DFT results

Compound & Symmetry & System & Method & Remark & Result & experiment \\
\hline
SnAgSc₂ & Fm-3m & on the lattice of Y2AgSn & TPSS & - & calculated electronic band gap 0.00 eV & - \\
Mo2Ge & P-31m & - & HISS & - & mean atomic volume 18.1 Å3/atom & - \\
Al₆PAs₅ & C222 & - & r2SCAN+D3(BJ)-ATM & - & conduction-band effective mass 0.31 m_0 & - \\
rhombohedral MoS₂ & - & at 1 GPa & PET-MAD-S 1.6+D3(BJ) (machine-learned potential) & without LO-TO splitting & top zone-centre optical mode 439 cm^-1 & MoS2 (P63/mmc) at ambient pressure: highest zone-centre phonon 470 cm⁻¹ (300 K, infrared reflectivity) \\
LiScBa₂O₄ & P4/mmm & - & DFT-LDA & - & total (electronic + ionic) dielectric constant 24.3 & - \\
Pt₄IrCo₅Gd₂ & Immm & - & GGA-PBEsol & - & crystal density 14.05 g/cm³; mean nearest-neighbour (NN) spacing 2.543 Å; unit-cell edge length a 4.971 Å; unit cell dimension b 8.507 Å; cell parameter along the c axis 8.838 Å; average bond length from Ir to its 8 closest atoms 2.607 Å & - \\
TaMnIrAl & F-43m & - & BLYP & - & longitudinal acoustic velocity (polycrystalline average) 5.293 km/s; polycrystalline transverse sound velocity 2.892 km/s; θD from elastic constants 390.5 K & - \\
Rb2NaAgTiSe4 & C222 & at 2 GPa & r2SCAN+D3(BJ)-ATM & - & mean atomic volume 28.3 Å3/atom & - \\
Nb₂TaTi & Pmmm & - & HSE06 hybrid DFT & - & minimum optical phonon frequency ω_min at the Γ point (imaginary modes negative) 62.99 cm^-1 & - \\
Hf₃TeSe₈ & R-3m & - & rVV10 & - & elastic stiffness c13 12.12 GPa; elastic stiffness c33 37.24 GPa; elastic stiffness c44 5.20 GPa; νH 0.288 & - \\
ZrSc₂N & Immm & - & rev-vdW-DF2 & - & DOS near EF (about ±0.2 eV) 0.900 states/eV per atom; average vF 2.747 10⁵ m/s & - \\
CuAg & P6₃/mmc & - & PET-OMat-S (machine-learned potential) & - & formation enthalpy 0.33 eV atom⁻¹ & - \\
Sc₂Ba₃S₆ & I4/mmm & - & r2SCAN-L & - & formation enthalpy -2.27 eV atom⁻¹ & - \\
ordered Rb₀.₅K₀.₅NaS & P4mm & - & ωB97X & - & calculated electronic band gap 7.91 eV & - \\
Cd₂HgS₂Se & R3m & - & DFT-LDA & - & formation enthalpy -0.50 eV atom⁻¹ & - \\
Al₂Ta & Pmmn & - & r2SCAN+rVV10 & - & DOS near EF (about ±0.2 eV) 0.481 states/eV per atom & - \\
ScVB4 & P6/mmm & - & GGA-PBEsol & - & resistivity ρ at 300 K 10.2 μΩ cm & - \\
PtNa₂Br₆ & R-3 & - & HSE06+D3(BJ) & - & mean atomic volume 26.5 Å3/atom & - \\
TiSn2O6 & P-31m & - & r2SCAN+rVV10 & - & formation enthalpy -2.28 eV atom⁻¹ & - \\
AlRu₂Si₂ & P-3m1 & - & GGA-PBEsol & - & mean atomic volume 14.2 Å3/atom & - \\
GaRhZr₄ & I422 & - & GGA-PBEsol & - & elastic stiffness c33 177.5 GPa; elastic stiffness c44 45.01 GPa; Drude ħω_p (rms average over x, y and z) 3.195 eV; ab-plane unscreened plasma frequency 2.568 eV; c-axis Drude plasma frequency 4.175 eV; directionally averaged resistivity–mean free path product 15.91 10⁻¹⁶ Ω m² & - \\
Na2AsF5 & I4mm & - & r2SCAN meta-GGA & - & minimum optical phonon frequency ω_min at the Γ point (imaginary modes negative) -110.8 cm^-1 & - \\
ZnAuPd & Cm & -0.75% biaxial strain in the (001) plane & r2SCAN meta-GGA & - & mean atomic volume 15.2 Å3/atom & - \\
Zn₅Ni & R32 & - & N12 & - & mean atomic volume 13.2 Å3/atom & - \\